Computed values

PBE+D3(BJ) gives LiAgCO3 (Cc, no. 9) (remark: doubtful) a direction-averaged hole mass mh (harmonic mean) of 2.048 m₀.
MACE-MPA-0 (machine-learned potential) predicts that Ag2InGaO4 (C2/m, no. 12) (remark: without LO-TO splitting) has a highest optical phonon frequency at Γ of 568 cm-1.
LDA gives Cu3Au-type La3In (remark: doubtful) a ⟨vF⟩ of 2.984 10⁵ m/s.
GW (G0W0@LDA) gives LiNaO (P4/nmm, no. 129) (ε_biax = -1.6% in the (001) plane) a calculated energy gap of 6.1 eV.
LDA predicts that SnGeSi2O8 (P2/m, no. 10) (ε_biax = +0.75% in the (001) plane) has an average electron effective mass of 0.31 m₀.
PBEsol gives a 2D form of BiSbSe2Te (εxx = +4%, other strain components zero, x ∥ shortest lattice vector) a strain energy Es of 8.805 meV atom⁻¹ and an in-plane uniaxial stress (+ tensile, − compressive) of 2.307 N/m.
r2SCAN predicts that antifluorite K2Se (Fm-3m) (+3% biaxial strain in the (001) plane) has a calculated energy gap of 2.4 eV.
GW (G0W0@PBE) gives Se5S (P1, no. 1) (under uniaxial strain of -1% in the [001] direction) a calculated direct gap Eg,dir of 1.975 eV.
MACE-MPA-0 (machine-learned potential) predicts that TiCr3O6 (R3) has a volume of 11 A^3/atom.
PBEsol gives SnSi2O6 (C2, no. 5) (ε_biax = -1.2% in the (100) plane) a strain energy Es of 0.945 meV atom⁻¹ and an average in-plane normal stress (+ tensile, − compressive) of -0.652 GPa.
EAM (force field) predicts that bcc gold has a volume of 17 A^3/atom. Experiment gives Au (Fm-3m) a volume of 16.96 Å³/atom (diffraction).
r2SCAN predicts that copper(II) selenide (P4_2/mmc, no. 131) has a N(E) within ~0.2 eV of EF of 0.348 states/eV per atom and a ⟨vF⟩ of 7.387 10⁵ m/s.